Computed values

Calculations on La4Pt2Pd2As3P (space group C2) (-1% biaxial strain parallel to (001)) with r²SCAN yield a cell length a of 8.610 Å, a lattice constant b of 14.91 Å, a c-axis length of 9.247 Å, a D_calc of 8.941 g cm⁻³, a mean distance to the closest neighbouring atom of 2.688 Å and a smallest first-neighbour distance of arsenic of 2.502 Å.
With r²SCAN, we obtain for CdMg4Se2Te3 (space group C2/m) (P = 1.5 GPa) a cell length a of 13.57 Å, a lattice constant b of 4.081 Å, a c-axis length of 10.02 Å, a D_calc of 5.202 g cm⁻³, a mean distance to the closest neighbouring atom of 2.752 Å and a mean bond length between the Mg site and its 6 nearest neighbours of 2.876 Å.
With GGA-PBEsol, we obtain for HfNi7 (space group P-6m2) a cell length a of 5.076 Å, a c-axis length of 4.093 Å, a D_calc of 10.71 g cm⁻³, a mean distance to the closest neighbouring atom of 2.465 Å, a smallest first-neighbour distance of nickel of 2.393 Å and a distance from Ni to its farthest first-shell neighbor of 2.683 Å.
Calculations on MoWPt4 (space group C2/m) (+1.6% biaxial strain parallel to (100)) with r²SCAN yield a cell length a of 4.793 Å, a lattice constant b of 8.447 Å, a c-axis length of 4.907 Å, a D_calc of 18.92 g cm⁻³, a mean distance to the closest neighbouring atom of 2.751 Å and a smallest first-neighbour distance of platinum of 2.741 Å.
With r²SCAN, we obtain for Ca3TaO6 (space group C2/m) (+3% biaxial strain in the (100) plane) a cell length a of 9.870 Å, a lattice constant b of 5.999 Å, a c-axis length of 5.881 Å, a D_calc of 4.674 g cm⁻³, a mean distance to the closest neighbouring atom of 2.102 Å and a smallest first-neighbour distance of calcium of 2.339 Å.
Calculations on Cd4HgTe2Se3 (space group Cm) (+3% biaxial strain in the (100) plane) with r²SCAN yield a cell length a of 7.525 Å, a lattice constant b of 4.604 Å, a c-axis length of 18.96 Å, a D_calc of 5.828 g cm⁻³, a mean distance to the closest neighbouring atom of 2.721 Å and a smallest first-neighbour distance of mercury of 2.714 Å.
Calculations on Ag4Cd2Si2SeSTe6 (space group P1) with GGA-PBEsol yield a cell length a of 7.451 Å, a lattice constant b of 7.451 Å, a c-axis length of 8.649 Å, a D_calc of 5.780 g cm⁻³ and a mean distance to the closest neighbouring atom of 2.485 Å.
Calculations on Ba2Ga3Al4Ge (space group P-4m2) with r²SCAN yield a cell length a of 4.597 Å, a c-axis length of 10.77 Å, a D_calc of 4.848 g cm⁻³, a mean distance to the closest neighbouring atom of 2.829 Å, a smallest first-neighbour distance of gallium of 2.642 Å and a distance from Ga to its farthest first-shell neighbor of 2.696 Å.
Calculations on OF2 (space group Pnma) (P = 2 GPa) with r2SCAN+D3(BJ) (remark: doubtful) yield a cell length a of 9.335 Å, a lattice constant b of 2.939 Å, a c-axis length of 5.084 Å, a D_calc of 2.571 g cm⁻³, a mean distance to the closest neighbouring atom of 1.415 Å and a smallest first-neighbour distance of oxygen of 1.414 Å.
With rVV10, we obtain for CH3F (space group P2_1/c) (P = 4 GPa) (remark: doubtful: the cells may differ in a second way, such as a distortion that only some of them made, so their differences needn't come from the stated change) a cell length a of 3.580 Å, a lattice constant b of 7.067 Å, a c-axis length of 6.123 Å, a D_calc of 1.564 g cm⁻³ and a ΔV/V_0 of -17.68 %.
Experimentally, SnSe (Pnma) has a = 4.19, b = 4.46, c = 11.57 Å (orthorhombic layered, on the paper's own axes) and a density of 6.18 g/cm³ (orthorhombic). With r2SCAN+rVV10, we obtain for alpha-SnSe a cell length a of 11.60 Å, a lattice constant b of 4.131 Å, a c-axis length of 4.573 Å, a D_calc of 5.994 g cm⁻³, a mean distance to the closest neighbouring atom of 2.756 Å and a smallest first-neighbour distance of selenium of 2.756 Å.
With r²SCAN, we obtain for InGaAs2 (space group R-3m) a cell length a of 3.896 Å, a c-axis length of 19.09 Å, a D_calc of 6.639 g cm⁻³, a mean distance to the closest neighbouring atom of 2.717 Å, a smallest first-neighbour distance of arsenic of 2.677 Å and a distance from As to its farthest first-shell neighbor of 2.837 Å.
Calculations on Pb2Cd2SnSe5 (space group P-1) with GGA-PBEsol yield a cell length a of 4.174 Å, a lattice constant b of 7.203 Å, a c-axis length of 9.299 Å, a D_calc of 7.501 g cm⁻³ and a mean distance to the closest neighbouring atom of 2.880 Å.
With r2SCAN+D3(BJ), we obtain for C4H6N4O3Se2 (space group P-1) a cell length a of 5.407 Å, a lattice constant b of 8.861 Å, a c-axis length of 9.448 Å, a D_calc of 2.492 g cm⁻³, a mean distance to the closest neighbouring atom of 1.259 Å and a smallest first-neighbour distance of oxygen of 1.234 Å.
Experiment gives Ar (Fm-3m) a = 5.316 Å (fcc, below -189.35 C) and a density of 1.622 g/cm³ (solid, solid at melting point). With HSE06+D3, we obtain for fcc Ar (space group Fm-3m) a cell length a of 5.596 Å, a D_calc of 1.514 g cm⁻³ and a mean distance to the closest neighbouring atom of 3.957 Å.
With HSE, we obtain for Mg3Cd3S4Se2 (space group P3m1) (-3% biaxial strain parallel to (0001)) a cell length a of 4.033 Å, a c-axis length of 20.76 Å, a D_calc of 3.953 g cm⁻³, a mean distance to the closest neighbouring atom of 2.495 Å, a smallest first-neighbour distance of magnesium of 2.442 Å and a distance from Mg to its farthest first-shell neighbor of 2.565 Å.
Experimentally, unstrained MoB2 (hexagonal, P6/mmm) has a = 3, c = 3.1 Å and a density of 7.8 g/cm³. With r²SCAN, we obtain for AlB2-type MoB2 (under uniaxial strain of +0.5% in the [1-100] direction) a cell length a of 3.028 Å, a c-axis length of 3.314 Å, a D_calc of 7.435 g cm⁻³, a mean distance to the closest neighbouring atom of 1.965 Å, a smallest first-neighbour distance of boron of 1.745 Å and a distance from B to its farthest first-shell neighbor of 1.749 Å.
With GGA-PBEsol, we obtain for CrPt3 (space group I4/mmm) (parallel spin configuration) a cell length a of 3.843 Å, a c-axis length of 7.752 Å, a D_calc of 18.48 g cm⁻³ and a mean distance to the closest neighbouring atom of 2.717 Å.
As measured, CsUCuSe3 (Cmcm) has a = 4.144, b = 15.786, c = 10.719 Å (153 K, diffraction, on the paper's own axes). With GGA-PBEsol, we obtain for CsUCuSe3 (space group Cmcm) (+1.5% biaxial strain parallel to (100)) a cell length a of 4.017 Å, a lattice constant b of 16.05 Å, a c-axis length of 10.65 Å, a D_calc of 6.493 g cm⁻³, a mean distance to the closest neighbouring atom of 2.688 Å and a smallest first-neighbour distance of uranium of 2.812 Å.
With HSE, we obtain for NaRa2ReO6 (space group Fm-3m) a cell length a of 8.436 Å, a D_calc of 8.378 g cm⁻³ and a mean distance to the closest neighbouring atom of 2.147 Å.
When C4H5NO4S (P-1) is measured, a = 6.331, b = 7.472, c = 7.715 Å (150 K, X-ray diffraction, on the paper's own axes). With HSE06+D3, we obtain for C4H5NO4S (space group P-1) (+3% biaxial strain parallel to (001)) a cell length a of 6.582 Å, a lattice constant b of 7.570 Å, a c-axis length of 7.431 Å, a D_calc of 1.736 g cm⁻³, a mean distance to the closest neighbouring atom of 1.201 Å and a smallest first-neighbour distance of nitrogen of 1.044 Å.
With HSE, we obtain for CdZn5Se4Te2 (space group P31m) (+0.8% biaxial strain parallel to (0001)) a cell length a of 7.294 Å, a c-axis length of 6.832 Å, a D_calc of 5.330 g cm⁻³, a mean distance to the closest neighbouring atom of 2.525 Å, a smallest first-neighbour distance of selenium of 2.473 Å and a distance from Se to its farthest first-shell neighbor of 2.688 Å.
Calculations on Y5N (space group R-3m) (under uniaxial strain of -2.25% in the [1-100] direction) with r²SCAN yield a cell length a of 3.487 Å, a c-axis length of 44.83 Å, a D_calc of 4.765 g cm⁻³, a mean distance to the closest neighbouring atom of 2.943 Å, a smallest first-neighbour distance of yttrium of 2.400 Å and a distance from Y to its farthest first-shell neighbor of 3.791 Å.
When NbP (I41md) is measured, a = 3.334, c = 11.378 Å (β, NbAs type) and the density is 6.5 g/cm³ (tetragonal, 298 K). Calculations on NbP (space group I4_1md) with r²SCAN yield a cell length a of 3.337 Å, a c-axis length of 11.45 Å, a D_calc of 6.454 g cm⁻³ and a mean distance to the closest neighbouring atom of 2.538 Å.